Calculated properties

[r2SCAN+rVV10] orthorhombic MgCr2O4 (space group Cmcm), neutral missing O atom (next to 3 Cr and 2 Mg), 42 atoms per supercell (remark: not the ground state): theoretical maximum gap around the Fermi energy = 0.896 eV, theoretical energy of the lowest unoccupied state relative to the highest occupied state = 0.896 eV; vs experiment: MgCr2O4 (Fd-3m): band gap 3.1 eV (nanostructure)
[r2SCAN+SOC] trigonal Al3N2As (space group P3m1), neutral missing N atom (site 1 of 4), 48-atom cell, chemical potentials of the pure elements (remark: doubtful: it includes the strain energy of another functional's geometry): defect formation energy = 3.77 eV